Simulation summary

GGA-PBEsol predicts that trigonal Ba3 Nb2 O9 Sr1 (P-3m1, #164) ((10-10) biaxial strain, ε = -1.5%) has a volume of 15 Å³/atom. Experiment gives unstrained Ba3 Nb2 O9 Sr1 (P63/mmc) a volume of 16.33 Å³/atom (diffraction).

MS2 gives tetragonal As1 F1 Na2 Sr1 (P4/mmm, #123) a volume of 21 Å³/atom.